With DFT-PBE, we obtain for the (100) surface plane of GaIn2P3 [I-4m2] (d_slab = 4.1 Å) an ionization potential of 5.36 eV.
Calculations on the (10-10) surface plane of B4 MgS (d_slab = 13.9 Å) with DFT (LDA) yield a surface formation energy of 0.67 J/m².
Calculations on the (10-10) surface plane of CoPd [P-3m1] (d_slab = 9.1 Å) with DFT (LDA) yield a calculated band gap Eg of 0.00 eV. Measurements on bulk Pd0.5Co0.5 (alloy) find a band gap of 0 eV (metallic, no gap).
Calculations on a sheet of AsB [P6_3/mmc] (thickness of 2 layers) with HSEsol yield an ionization potential of 5.31 eV.
Calculations on a sheet of WMoS2Te2 [Cm] (2 layers) with PET-OMAD-S+D3(BJ) (machine-learned potential) yield a cleaving energy of 0.87 J/m².
With DFT-r2SCAN, we obtain for the Ga(Si) defect in Mo3Si [Fm-3m] (1-in-8 replacement) a unit-cell edge length a of 6.189 Å, a ⟨d⟩ from the doped site to its 8 NNs of 2.705 Å and a ΔV/V (per-atom volumes) of 0.562 %.
With PET-OMAD-S (machine-learned potential), we obtain for the (010) surface of CaHfPt2 [Amm2] (5.1 Å film) a surface formation energy of 1.41 J/m².
With optB88-vdW, we obtain for N substituting for O (site 2 of 4) in Mg6ZnO7 [R-3m] (14.3% N) (remark: doubtful: the moment doesn't fit the electron count, so bands are partly filled on this k-mesh) a total magnetization of the cell of 0.802 μB and a maximum local spin moment of 0.768 μB.
Calculations on a sheet of S6Ta2W [Cm] (thickness of 2 layers) with DFT (LDA) yield a work function of 6.17 eV.
Calculations on Pd4S [P-42_1c] with DFT-PBEsol yield an atomic volume of 14.5 Å³ per atom.
With DFT-r2SCAN, we obtain for Cd3HgSe4 [Pc] a ρ of 6.083 g/cm3, a mean NN distance of 2.660 Å, a unit-cell edge length a of 7.105 Å, a b lattice parameter of 8.703 Å, a c of 7.538 Å and a conventional unit cell angle β of 90.01 deg.
With DFT-PBEsol, we obtain for the (010) surface plane of MoTi [Cmmm] (d_slab = 6.9 Å) a surface formation energy of 2.42 J/m².
With optB86b-vdW, we obtain for Li2TaNbS6 [R3] a calculated band gap Eg of 0.95 eV.
With DFT-PBEsol, we obtain for the Bi(Si) defect in B20 NiSi (x_Bi = 6.25%) a density of states within about 0.4 eV of the Fermi energy of 0.355 states/eV per atom.
Calculations on Ag4Al [R-3m] with DFT-r2SCAN yield an atomic volume of 16.9 Å³ per atom.
With PBE+D3(BJ), we obtain for a sheet of MoSe4W [Pmma] (1 ML) a calculated minimum direct energy gap of 1.525 eV. Experiment gives bulk MoSe4W (alloy, P63/mmc) a smallest direct gap of 1.56 eV (optical absorption at room temperature).